Simulation summary

ordered In0.5Al0.5As0.25Sb0.75 (Pmm2)
functional: GGA-PBEsol
calculated bandgap energy: 0.31 eV

bismuth oxyselenide (Bi2O2Se) (I4/mmm), with the lattice vectors of Y2O2Se
functional: GGA-PBEsol
calculated bandgap energy: 0.63 eV

Ca2Ti2MnO8 (C2/m), (001) biaxial strain, ε∥ = +2%, ε⊥ = 0
functional: r²SCANh
calculated bandgap energy: 3.51 eV

ScBiO2Te (I4mm), -2% biaxial strain in the (110) plane
functional: r²SCAN0
calculated bandgap energy: 2.21 eV

AlIn4GaTe3Se3, freestanding sheet
functional: HSE06@PBE
calculated bandgap energy: 2.18 eV

Ca2GaTaO6 (I4/m), on the lattice of Sr2GaTaO6
functional: LAK
calculated bandgap energy: 4.79 eV

zirconium ditelluride (ZrTe2), freestanding sheet, under an in-plane biaxial strain of -0.75%
functional: GGA-PBEsol
calculated bandgap energy: 0.00 eV

YbReMnSb2 (P3m1), uniaxial strain ∥ [0001]: +1.5%
functional: RPBE
calculated bandgap energy: 0.00 eV

Li4AgBr5 (I4/mmm)
functional: B3LYP
calculated bandgap energy: 3.32 eV

HfSn2GeO8 (Pmmm), ε_biax = -0.8% in the (100) plane
functional: PBE0@PBE
calculated bandgap energy: 3.84 eV

Li2Fe3TeO8 (P6_3mc), ε_biax = +4.5% in the (0001) plane
functional: GGA-PBE
calculated bandgap energy: 0.00 eV

NaAuZnO2 (I4mm), at 7.5 GPa
functional: GGA-PBEsol
calculated bandgap energy: 0.00 eV

Mo3Ga (Pm-3n), on the lattice of V3Ga
functional: r²SCAN
calculated bandgap energy: 0.00 eV
expt.: unstrained Mo3Ga (Pm-3n): band gap = 0 eV (a metal, no gap)

indium monoselenide (InSe), freestanding sheet
functional: HSE
calculated bandgap energy: 2.24 eV

CsLiZnF4 (P4/mmm)
functional: GGA-PBE
calculated bandgap energy: 3.96 eV

InCu7O4 (C2/m), ε_biax = +0.75% in the (001) plane
functional: GGA-PBEsol
calculated bandgap energy: 0.30 eV

aluminum nitride (AlN), 9 GPa
functional: HSEsol
calculated bandgap energy: 5.73 eV
expt.: AlN (wurtzite, P63mc) at ambient pressure: band gap = 6.2 eV (300 K, direct)

alpha-germanium nitride
functional: GGA-PBEsol
calculated bandgap energy: 2.19 eV

orthorhombic GeS (Pnma), +1% biaxial strain in the (100) plane
functional: SCAN
calculated bandgap energy: 1.50 eV
expt.: unstrained GeS (orthorhombic, Pnma): band gap = 1.65 eV (direct)

TaNbC (P3m1)
functional: r²SCAN+rVV10
calculated bandgap energy: 0.00 eV

PtPdSi2 (Pmn2_1), uniaxial strain ∥ [010]: +1%
functional: GGA-PBE
calculated bandgap energy: 0.00 eV

MoSnSi (P3_212), (0001) biaxial strain, ε∥ = -3%, ε⊥ = 0
functional: GGA-PBEsol
calculated bandgap energy: 0.18 eV

Au3In2Ag (C2/m)
functional: WC
calculated bandgap energy: 0.00 eV

Ir2CoNi5Si8 (Pm), ε_biax = +4.5% in the (001) plane
functional: optB88-vdW
calculated bandgap energy: 0.00 eV

RbBe2BO3F2 (R32), -2.4% biaxial strain in the (0001) plane
functional: PBE0@PBE
calculated bandgap energy: 8.52 eV
expt.: unstrained RbBe2BO3F2 (R32): optical gap = 7.75 eV (UV absorption edge)

ScInN2 (R-3m)
functional: r²SCAN
calculated bandgap energy: 2.32 eV

ordered Si1.5Sn0.5C (P3m1), (0001) biaxial strain, ε∥ = +2.4%, ε⊥ = 0
functional: r²SCAN
calculated bandgap energy: 0.00 eV

SnSiO4 (I41/a)
functional: GW (G₀W₀@PBE)
calculated bandgap energy: 3.75 eV

KLi2AuO2 (I4mm)
functional: GW (G₀W₀@PBEsol)
calculated bandgap energy: 4.60 eV

indium(I) chloride (InCl) (Cmcm), uniaxial strain ∥ [010]: -2.4%
functional: LDA+SOC
calculated bandgap energy: 0.70 eV

TiSn2S3Se3 (P3m1), ε_biax = +2.4% in the (0001) plane
functional: r²SCAN+rVV10
calculated bandgap energy: 0.41 eV

AlCu (Pmmn)
functional: RPBE
calculated bandgap energy: 0.00 eV
expt.: AlCu (C2/m): band gap = 0 eV (metallic, no gap)